Calculated properties

| Compound | Space group | System | Theory | ΔHf [eV/atom] | measured |
|---|---|---|---|---|---|
| post-spinel Mn2LiO4 | - | - | r²SCAN+U | -2.0 | Mn2LiO4 (Fd-3m): formation enthalpy -1381 kJ/mol (298 K) |
| Ga5ScAs | I-4m2, tetragonal | - | r2SCAN | -0.3 | - |
| MgNaP | P4/nmm, tetragonal | - | LAK | -0.7 | - |
| Hf3MoAs6 | Pmc21 | - | r²SCAN+rVV10 | -0.8 | - |
| SrMnO6S | P-1, triclinic | - | r²SCAN+U | -2.2 | - |
| IrBi2O7 | C2/c, monoclinic | - | r²SCAN+rVV10 | -0.9 | - |
| Sn3NbTe5 | P1 | - | r²SCAN+rVV10 | -0.3 | - |
| GaSrS3 | Cmmm, orthorhombic | - | r2SCAN | -1.3 | - |
| GaTaC | P3m1, trigonal | - | r2SCAN | -0.3 | - |
| YPS4 | P21/c | - | r²SCAN+rVV10 | -1.1 | - |
| TeS2 | C2 | - | r²SCAN+rVV10 | 0.1 | - |
| Ag4Cu5O10 | C2/m | - | r2SCAN | -0.5 | - |
| Fe2TcP | I-4, tetragonal | - | r2SCAN | -0.3 | - |
| CoLi2O2 | P42/nmc, tetragonal | - | r²SCAN+U | -1.7 | - |
| IrNiMoSi2 | P-1, triclinic | - | r2SCAN | -0.5 | - |
| Zr2GeO2 | P21/m, monoclinic | without spin polarization | r2SCAN | -2.5 | - |
| Hg2OS | P1, triclinic | - | r²SCAN+rVV10 | -0.5 | - |
| V4Pd21 | I4/m | - | r2SCAN | -0.2 | - |
| Fe2Mo3SiC | Fd-3m, cubic | - | r2SCAN | -0.3 | - |
| Ga2PtCoTe6 | P2/m, monoclinic | - | r²SCAN+rVV10 | -0.3 | - |
| BiGeS4 | C2/c, monoclinic | - | r²SCAN+rVV10 | -0.3 | - |
| Al2B | P-1, triclinic | - | r2SCAN | 0.0 | - |
| Al2Ni2ScSi | P3m1, trigonal | - | r2SCAN | -0.6 | - |
| Hf2SrBaN4 | P21/m, monoclinic | - | r2SCAN | -1.6 | - |